In the lab, unstrained Fe3Ge (Pm-3m) shows an ordered moment of 2.2 μB (for Fe, by magnetisation measurements). According to r2SCAN+SOC, Fe3Ge [Pm-3m] (-3% uniaxial strain along [111]) has an average DOS within approximately ±0.2 eV of the Fermi level of 0.397 states/eV per atom, a largest local magnetic moment (spin contribution) of 2.681 Bohr magnetons and a max. abs. orbital moment on a single atom of 0.051 Bohr magnetons.